Calculated properties

orthorhombic calcium metatantalate, on the r2SCAN+rVV10 structure / DFT (r2SCAN) (remark: of the electrons alone, at long wavelengths) / refractive index 2.14 / refractive index anisotropy (Δn) 0.181
orthorhombic BaCoF₄ (#36) / revPBE (remark: of the electrons alone, at long wavelengths) / refractive index 1.64 / refractive index anisotropy (Δn) 0.112
orthorhombic BaHo₂ZnO₅ (#62) / revPBE+D3 (remark: of the electrons alone, at long wavelengths) / refractive index 2.13 / refractive index anisotropy (Δn) 0.0253
rock-salt cesium fluoride / DFT (PBEsol) (remark: of the electrons alone, at long wavelengths) / refractive index 1.56 / refractive index anisotropy (Δn) 0.000 [experiment: refractive index 1.48 (at 390 nm)]
monoclinic Bi₄O₃(BO₃)₂ (#14) / PBE0 (remark: of the electrons alone, at long wavelengths) / refractive index 2.15 / refractive index anisotropy (Δn) 0.0451
chalcopyrite cadmium germanium phosphide, on the r2SCAN structure / DFT (PBEsol) (remark: on the structure from r²SCAN, of the electrons alone, at long wavelengths) / refractive index 3.60 / refractive index anisotropy (Δn) 0.0437 [experiment: refractive index 3.15 (chalcopyrite, at 10600 nm), size of the birefringence 0.0135 (at 2100 nm, optically positive, prism)]
1:2 ordered perovskite barium magnesium tantalate / DFT (PBE) (remark: of the electrons alone, at long wavelengths) / refractive index 2.14 / refractive index anisotropy (Δn) 0.0280
yttrium gallium garnet (Y₃Ga₅O₁₂) / B3LYP (remark: of the electrons alone, at long wavelengths) / refractive index 1.91 / refractive index anisotropy (Δn) 0.000 [experiment: refractive index 1.93 (single crystal, at 633 nm)]
orthorhombic BaSm₂ZnO₅ (#62) / HSE06+D3 (remark: of the electrons alone, at long wavelengths) / refractive index 2.02 / refractive index anisotropy (Δn) 0.0242
eulytite-type bismuth germanate, on the r2SCAN structure / r2SCAN with independent particles and HSE06's gap, at 589 nm / refractive index 2.06 / refractive index anisotropy (Δn) 0.000 [experiment: refractive index 2.15 (undoped)]
Cr2O3 (R-3c) / PBEsol+U (remark: of the electrons alone, at long wavelengths, on the crystal relaxed again in that, with a U of 2.8 eV on Cr) / refractive index 2.58 / refractive index anisotropy (Δn) 0.0697 [experiment: refractive index 2.5 (eskolaite, approximate value)]
layered perovskite strontium pyroniobate (#36) / PBE+D3 (remark: of the electrons alone, at long wavelengths) / refractive index 2.17 / refractive index anisotropy (Δn) 0.153 [experiment: refractive index 2.06 (at 589 nm, least principal value)]
rock-salt LiCl (Fm-3m) / B3LYP (remark: of the electrons alone, at long wavelengths) / refractive index 1.66 / refractive index anisotropy (Δn) 0.000 [experiment: refractive index 1.66 (rocksalt, single crystal)]
Ba2YbTaO6 (Fm-3m) / PBE0 (remark: of the electrons alone, at long wavelengths) / refractive index 2.02 / refractive index anisotropy (Δn) 0.000
thortveitite-type manganese pyrophosphate, on the r2SCAN+rVV10 structure / hybrid DFT (HSE06) (remark: on the structure from r²SCAN+rVV10, of the electrons alone, at long wavelengths) / refractive index 1.71 / refractive index anisotropy (Δn) 0.0273 [experiment: refractive index 1.695 (at 589 nm)]
gamma-copper(I) iodide (#216) / DFT (PBE) (remark: of the electrons alone, at long wavelengths) / refractive index 2.52 / refractive index anisotropy (Δn) 0.000 [experiment: refractive index 2.346 (at 589 nm, 298 K)]
kyawthuite (bismuth antimonate) (#15) / hybrid DFT (HSE06) (remark: of the electrons alone, at long wavelengths) / refractive index 2.15 / refractive index anisotropy (Δn) 0.115
B1 cadmium oxide / PBE0 (remark: of the electrons alone, at long wavelengths) / refractive index 2.26 / refractive index anisotropy (Δn) 0.000 [experiment: refractive index 2.55 (at 589 nm)]
anglesite (lead sulfate) / revPBE+D3 (remark: D3 may have made this false; of the electrons alone, at long wavelengths) / refractive index 1.92 / refractive index anisotropy (Δn) 0.0198 [experiment: refractive index 1.85 (orthorhombic, at 589 nm), size of the birefringence 0.017 (anglesite, single crystal, at 589 nm, natural gem crystal)]
LiMnPO4 (Pnma) / HSE06+D3 (remark: D3 may have made this false; of the electrons alone, at long wavelengths) / refractive index 1.68 / refractive index anisotropy (Δn) 0.0170 [experiment: refractive index 1.673 (lithiophilite, at 589 nm, middle principal value), size of the birefringence 0.01 (lithiophilite, single crystal, at 589 nm)]
tetragonal spinel lithium zinc niobate (#95) / BLYP (remark: of the electrons alone, at long wavelengths) / refractive index 2.11 / refractive index anisotropy (Δn) 0.0660
pyromorphite (lead chlorophosphate) / PBE0 (remark: of the electrons alone, at long wavelengths) / refractive index 1.96 / refractive index anisotropy (Δn) 0.00483 [experiment: refractive index 2.058 (pyromorphite, at 589 nm), size of the birefringence 0.012 (pyromorphite, at 589 nm)]
tetragonal BaNd₂CuO₅ (#127) / DFT (LDA) (remark: of the electrons alone, at long wavelengths) / refractive index 2.42 / refractive index anisotropy (Δn) 0.152
spinel sodium tungstate / PBE+D3 (remark: of the electrons alone, at long wavelengths) / refractive index 1.68 / refractive index anisotropy (Δn) 0.000 [experiment: refractive index 1.679 (powder, at 589 nm, grain immersion)]